DFT results

Cr3Si (trichromium silicide) (Pm-3n), (111) in-plane biaxial strain of -3%; PBEsol; atomic volume: 10.7 Å^3/atom [measured: unstrained Cr3Si (Pm-3n): volume 11.81 Å³/atom (diffraction)]
InSeF (P6_3mc); r2SCAN; atomic volume: 19.0 Å^3/atom
ZnSe (zinc(II) selenide) (I4/m); HSE06; atomic volume: 27.5 Å^3/atom [measured: ZnSe (F-43m): volume 22.55 Å³/atom (diffraction)]
cubic perovskite calcium tin oxide (Pm-3m); LDA; atomic volume: 12.6 Å^3/atom [measured: volume 10.97 Å³/atom (diffraction)]